With DFT (PBEsol), we obtain for Li2SiSe3 in Cc (remark: doubtful) a hole mass (harmonic mean over directions) of 0.635 m_e.
Calculations on Al7GaP2As6 in Pmm2 with PET-MAD-S 1.6 (machine-learned potential) yield a bulk modulus of 70 GPa.
Calculations on Sb2SeTe2 in R3m with DFT-LDA yield a calculated smallest direct gap of 0.236 eV. In experiments on Sb2SeTe2 (R-3m), the band gap is 0.34 eV (296 K, optical transmission).
Calculations on UIrSi2 in Immm with DFT-LDA yield an energy of formation of -0.57 eV per atom.
Calculations on C8H16N2O8S2 in P-1 (uniaxially strained by -1.5% along [001], zero transverse strain) with HISS yield a mean electron mass of 3.72 electron masses.
With PBEsol+D3, we obtain for ZnSb2Te in R3m a bulk modulus of 46 GPa.
With GFN1-xTB (tight binding), we obtain for Ge10SiC in Cm (at 2 GPa) a density of states within about 0.4 eV of the Fermi level of 0.118 states/eV per atom.
Calculations on Y3Sc3RhPbSi in P-6 (-3.6% biaxial strain parallel to (0001)) with PET-MAD-S 1.6 (machine-learned potential) yield a volume of 23.1 Å³ per atom.
With DFT (PBEsol), we obtain for ZnHg4Se2Te3 in I-4m2 (on the lattice of CdHg4Se2Te3) a mean distance to the nearest neighbour of 2.720 Å and a mean distance from the Zn site to its 4 nearest neighbours of 2.687 Å.
Calculations on Ge5Si4C in Imm2 (+3% biaxial strain parallel to (001)) with HSE06 hybrid DFT (remark: doubtful) yield a calculated smallest direct gap of 0.281 eV.
Calculations on Ca2Pt2Pd2P3 in I-4m2 with optB88-vdW (remark: doubtful: it includes the strain energy of another functional's geometry) yield an energy of formation of -0.98 eV per atom.
With PET-MAD-S 1.6 (machine-learned potential), we obtain for LaRhIn4Si2 in P4/mmm a volume of 21.9 Å³ per atom.